Benchmark for Na2Lu(CO3)2F (C2/c)

Volume
- lab: 12.53 Å³/atom (293 K, diffraction)
- calculated, r2SCAN: 12.14 Å³/atom